DFT results

In the lab, unstrained InGaO3 (β-Ga2O3 type, C2/m) shows a band gap of 3.3 eV (approximate). HSE06@PBE gives InGaO₃ in R3c (-1% (10-10) biaxial strain) a calculated direct gap E_g,dir of 3.429 eV.
HSE06@PBE gives Pb₂Mg₂S₃Se in P3m1 a calculated direct gap E_g,dir of 2.415 eV.
PBEsol gives AgO in I4₁/a (-1.5% (100) biaxial strain) (remark: doubtful: the gap is so narrow that the bands may be crossed or inverted) a calculated direct gap E_g,dir of 0.371 eV.
In the lab, YNbO4 (C2/c) at ambient pressure shows a band gap of 4.1 eV (powder, absorption edge and luminescence excitation). r2SCAN gives YNbO4 in Cmmm (at 12 GPa) a calculated direct gap E_g,dir of 3.034 eV.
PBE gives Hf₂TiSiO₈ in I-4m2 (uniaxial strain ε = +2.4% along [110]) a calculated direct gap E_g,dir of 3.843 eV.
HSE06@PBE gives Ga₂AlP₃ in I-4m2 a calculated direct gap E_g,dir of 2.537 eV.
rev-vdW-DF2 predicts that a free-standing 2D crystal of BiSbTe₃ has a calculated direct gap E_g,dir of 1.034 eV.
Experiment gives unstrained AlP (phase not stated) a smallest direct gap of 3.62 eV (77 K). GW (G0W0@PBE) gives wurtzite AlP (same cell size and shape as GaP) a calculated direct gap E_g,dir of 3.464 eV.
HSE06@PBE gives Sr₃ReH₇ in P6₃/mmc (+3% strain along [0001], no Poisson relaxation) a calculated direct gap E_g,dir of 1.835 eV.
PBE predicts that GaY₃N₄ in Pm has a calculated direct gap E_g,dir of 1.219 eV.
HSE06@PBE predicts that Ga3AlP3As in Cm (-1.5% biaxial strain in the (010) plane) has a calculated direct gap E_g,dir of 2.290 eV.
GW (G0W0@LDA) gives KNbO3 in Amm2 (+2% uniaxial strain along [100], other dimensions held) a calculated direct gap E_g,dir of 4.463 eV.
HSE06@PBE gives Sr2ZrHfO6 in I4/m a calculated direct gap E_g,dir of 5.831 eV.
PBE gives Pb₃Zr₂HfO₉ in Amm2 a calculated direct gap E_g,dir of 2.903 eV.
Experiment gives GaAs (F-43m) a band gap of 1.42 eV (300 K). PBEsol predicts that WZ GaAs has a calculated direct gap E_g,dir of 0.384 eV.
Experimentally, unstrained SnO2 (rutile, P42/mnm) has a band gap of 3.6 eV (direct, low temperature). HSEsol gives tetragonal rutile SnO₂ (+2.4% (110) biaxial strain, out-of-plane dimension fixed) a calculated direct gap E_g,dir of 2.075 eV.